First-principles data

Formula, Space group, System, measured, Theory, Remark, Result
HfO8Sn3, C2/m, +1.6% (001) biaxial strain, -, PBEsol, -, d_max from Hf to its first coordination shell 2.084 angstrom; out-of-plane strain ε⊥ for the (001) orientation -2.060 %
GeSi2, P-3m1, -2.4% (0001) biaxial strain, -, r2SCAN, -, strain energy Es 17.11 meV per atom; mean in-plane stress σ∥ (positive = tensile) -5.655 GPa
Ag3Hg2Zr3, Pmm2, -, -, PET-OMat-S (machine-learned potential), -, formation enthalpy 0.02 eV/atom
B1 lithium fluoride, -, -, highest zone-centre phonon 305.2 cm⁻¹, LDA, without LO-TO splitting, ω_max(Γ) 345 cm⁻¹